Calculated properties

Crystal; Symmetry; Case; Theory; Remark; Result; observed
cubic BiLaPt; No. 216; keeping the LuPtBi lattice; PET-OMat-S (machine-learned potential); -; "vL (polycrystal) 4.178 km/s; isotropic aggregate VS 2.031 km/s; ΘD (elastic) 233.4 K"; -
rhombohedral AgCo; No. 166; ferromagnetic configuration; DFT (PBEsol); -; average volume per atom 13.7 Å3/atom; -
orthorhombic In2Na2O3Se; No. 44; -; MACE-MPA-0 (machine-learned potential); without LO-TO splitting; highest phonon wavenumber at q = 0 (without LO–TO splitting) 453 1/cm; -
cubic Ag3I4Na; No. 215; -; DFT (PBEsol); -; static k value 6.1; -
Ag2NiGeO4; Pmm2; -2% biaxial strain in the (001) plane; vdW-DF2; -; calculated electronic band gap 0.00 eV; -
B8 BaO; -; +0.5% biaxial strain parallel to (0001); MACE-MPA-0 (machine-learned potential); -; "strain energy per atom 0.510 meV per atom; average in-plane stress (tensile positive) 0.754 GPa"; -
rhombohedral AlB4Sb5; No. 160; -; DFT (PBEsol); -; D(E) averaged from about 0.2 eV below to about 0.2 eV above EF 0.112 states/eV per atom; -
trigonal Ge3Si3Sn2; No. 156; -; DFT (PBEsol); -; formation enthalpy 0.10 eV atom⁻¹; -
4H-BaO3Ru; No. 194; -1.5% biaxial strain parallel to (0001); PET-OMAD-S (machine-learned potential); -; average volume per atom 13.0 Å3/atom; unstrained BaO3Ru (R-3m): volume = 13.78 Å³/atom (diffraction)
orthorhombic AsCaIMg; No. 25; +3% biaxial strain parallel to (001); DFT (LDA); -; calculated electronic band gap 0.94 eV; -
cubic LaO; No. 225; keeping the NdO lattice; DFT (PBE); -; calculated electronic band gap 0.00 eV; unstrained LaO (NaCl type, Fm-3m): band gap = 0 eV (metallic, no gap)
Co2RhNiP2; P-62m; -1% uniaxial strain along [0001]; DFT (PBE); -; "maximum local spin moment 0.392 μB; strain energy per atom 0.179 meV per atom; axial stress under uniaxial loading (tensile positive) -0.675 GPa"; -